Calculated properties

revTPSS run on CuHg4P3 (space group P-6m2), at 1 GPa finished: D(E) averaged from about 0.2 eV below to about 0.2 eV above EF = 0.347 states/eV per atom
LAK run on tetragonal KLaRu2O6 (space group I-42m, tetragonal), ε_biax = +1.5% in the (001) plane, all other strains zero finished: D(E) averaged from about 0.2 eV below to about 0.2 eV above EF = 0.308 states/eV per atom, DOS spin polarization near EF = -85.52 %, maximum local spin moment = 1.436 Bohr magnetons
AM05 run on cubic rhenium trioxide, at p = 5 GPa (remark: doubtful) finished: D(E) averaged from about 0.2 eV below to about 0.2 eV above EF = 0.213 states/eV per atom
DFT-PBEsol run on monoclinic TaVF (space group Cm, monoclinic), +1% (001) biaxial strain finished: D(E) averaged from about 0.2 eV below to about 0.2 eV above EF = 0.605 states/eV per atom, Fermi velocity averaged over the Fermi surface = 3.387 10⁵ m/s, strain energy = 2.220 meV per atom, average in-plane stress (tensile positive) = 2.312 GPa
DFT-PBE run on alpha′-Ag3In (space group Pm-3m), -0.8% biaxial strain in the (111) plane (remark: doubtful) finished: D(E) averaged from about 0.2 eV below to about 0.2 eV above EF = 0.314 states/eV per atom, strain energy = 0.066 meV per atom
DFT-PBEsol run on hexagonal WSiC2 (space group P6_3mc, hexagonal), uniaxial strain ε = -3% along [0001] finished: D(E) averaged from about 0.2 eV below to about 0.2 eV above EF = 0.473 states/eV per atom
SCAN run on orthorhombic TaWCN (space group Pmm2, orthorhombic) finished: D(E) averaged from about 0.2 eV below to about 0.2 eV above EF = 0.086 states/eV per atom
DFT-PBEsol run on rhombohedral Co2Al3 (space group R-3m, rhombohedral) finished: D(E) averaged from about 0.2 eV below to about 0.2 eV above EF = 0.694 states/eV per atom, DOS spin polarization near EF = -18.83 %, maximum local spin moment = 0.573 Bohr magnetons, polarization-averaged intraband plasma energy = 5.706 eV, bare in-plane plasma frequency ωp,ab = 5.138 eV, intraband plasma frequency ωp (E ∥ c) = 6.701 eV
DFT-PBEsol run on cubic Laves phase CaAl2 finished: D(E) averaged from about 0.2 eV below to about 0.2 eV above EF = 0.455 states/eV per atom, Tm = 1418 K; vs observed: melting point = 1079 °C (C15)
optB88-vdW run on zinc-blende tantalum monocarbide finished: D(E) averaged from about 0.2 eV below to about 0.2 eV above EF = 0.358 states/eV per atom, Fermi velocity averaged over the Fermi surface = 6.909 10⁵ m/s, Voigt–Reuss–Hill shear modulus = 86.48 GPa, VRH-averaged elastic modulus E = 230.1 GPa, single-crystal elastic constant C11 = 328.2 GPa, single-crystal elastic constant C12 = 175.3 GPa; vs observed: TaC (Fm-3m): shear modulus = 216 GPa (room-temperature experiment of Brown et al. 1966), Young's modulus = 560 GPa
PBE+D3(BJ) run on hexagonal AuAg3 (space group P6_3/mmc, hexagonal) (remark: doubtful) finished: D(E) averaged from about 0.2 eV below to about 0.2 eV above EF = 0.305 states/eV per atom
rev-vdW-DF2 run on trigonal SnZrWSe6 (space group P3m1, trigonal), at p = 4 GPa finished: D(E) averaged from about 0.2 eV below to about 0.2 eV above EF = 0.244 states/eV per atom
DFT-PBEsol run on hexagonal PtCu (space group P6_3/mmc, hexagonal) finished: D(E) averaged from about 0.2 eV below to about 0.2 eV above EF = 0.420 states/eV per atom, Fermi velocity averaged over the Fermi surface = 7.242 10⁵ m/s
DFT-PBEsol run on hexagonal ordered Ta0.5Nb0.5Co3 (space group P-6m2, hexagonal), uniaxial strain ε = -0.75% along [11-20] finished: D(E) averaged from about 0.2 eV below to about 0.2 eV above EF = 0.973 states/eV per atom
rSCAN run on monoclinic AgBiPI (space group Pm, monoclinic), at p = 1.5 GPa finished: D(E) averaged from about 0.2 eV below to about 0.2 eV above EF = 0.244 states/eV per atom
DFT-PBE run on orthorhombic Ag3Cu2NiAl2 (space group Amm2, orthorhombic) finished: D(E) averaged from about 0.2 eV below to about 0.2 eV above EF = 0.347 states/eV per atom
RPBE run on tetragonal Sr2TiCrO6 (space group P4/mmm, tetragonal) finished: D(E) averaged from about 0.2 eV below to about 0.2 eV above EF = 0.321 states/eV per atom, DOS spin polarization near EF = 99.99 %, maximum local spin moment = 1.829 Bohr magnetons
DFT-PBEsol run on Sn3Pb2Si (space group Cm) finished: D(E) averaged from about 0.2 eV below to about 0.2 eV above EF = 0.145 states/eV per atom
DFT-PBEsol run on TaNbC (space group P3m1) finished: D(E) averaged from about 0.2 eV below to about 0.2 eV above EF = 0.305 states/eV per atom, Fermi velocity averaged over the Fermi surface = 3.454 10⁵ m/s
DFT-PBE run on cubic CoAg (space group Pm-3m, cubic) finished: D(E) averaged from about 0.2 eV below to about 0.2 eV above EF = 1.220 states/eV per atom, DOS spin polarization near EF = -75.79 %, maximum local spin moment = 1.748 Bohr magnetons
DFT-r2SCAN run on hexagonal ordered Hf0.5Ti0.5N (space group P-6m2, hexagonal) finished: D(E) averaged from about 0.2 eV below to about 0.2 eV above EF = 0.271 states/eV per atom, Fermi velocity averaged over the Fermi surface = 4.080 10⁵ m/s
DFT (LDA) run on trigonal CoNiTe2 (space group P-3m1, trigonal), uniaxial strain ε = +1% along [0001] finished: D(E) averaged from about 0.2 eV below to about 0.2 eV above EF = 0.808 states/eV per atom, Fermi velocity averaged over the Fermi surface = 3.294 10⁵ m/s
DFT-PBE run on tetragonal KLaCr2O6 (space group P4/mmm, tetragonal), at p = 8 GPa finished: D(E) averaged from about 0.2 eV below to about 0.2 eV above EF = 0.485 states/eV per atom, DOS spin polarization near EF = 99.27 %, maximum local spin moment = 1.529 Bohr magnetons
WC run on trigonal Ir2Pt2GeSi (space group P3m1, trigonal) finished: D(E) averaged from about 0.2 eV below to about 0.2 eV above EF = 0.507 states/eV per atom
DFT-PBE run on delta′-NbN (space group P63/mmc) finished: D(E) averaged from about 0.2 eV below to about 0.2 eV above EF = 0.206 states/eV per atom, Fermi velocity averaged over the Fermi surface = 4.484 10⁵ m/s
DFT-PBE run on orthorhombic Ba4AlSn3 (space group Pmm2, orthorhombic), +3.6% (001) biaxial strain finished: D(E) averaged from about 0.2 eV below to about 0.2 eV above EF = 0.545 states/eV per atom, strain energy = 16.30 meV per atom, average in-plane stress (tensile positive) = 1.803 GPa
DFT-r2SCAN run on rhombohedral KLiBi2O6 (space group R3m, rhombohedral) finished: D(E) averaged from about 0.2 eV below to about 0.2 eV above EF = 1.077 states/eV per atom
rVV10 run on trigonal HfSnSe2Te2 (space group P3m1, trigonal) finished: D(E) averaged from about 0.2 eV below to about 0.2 eV above EF = 0.285 states/eV per atom
DFT-r2SCAN run on rhombohedral In2GeGa2Te5 (space group R3m, rhombohedral), -1.5% (0001) biaxial strain finished: D(E) averaged from about 0.2 eV below to about 0.2 eV above EF = 0.420 states/eV per atom
LAK run on Nb3Mo3C4 (space group P4mm), at 7.5 GPa finished: D(E) averaged from about 0.2 eV below to about 0.2 eV above EF = 0.444 states/eV per atom
SCAN run on hexagonal Al2NI (space group P-6m2, hexagonal), at the lattice parameters of Ga2NI finished: D(E) averaged from about 0.2 eV below to about 0.2 eV above EF = 0.169 states/eV per atom
DFT-PBEsol run on orthorhombic FeRhPtAl (space group Pmmm, orthorhombic), uniaxial strain ε = +3% along [010] finished: D(E) averaged from about 0.2 eV below to about 0.2 eV above EF = 0.824 states/eV per atom, Fermi velocity averaged over the Fermi surface = 2.798 10⁵ m/s, DOS spin polarization near EF = -75.46 %, maximum local spin moment = 3.000 Bohr magnetons, strain energy = 6.387 meV per atom, uniaxial stress (tension positive) = 5.303 GPa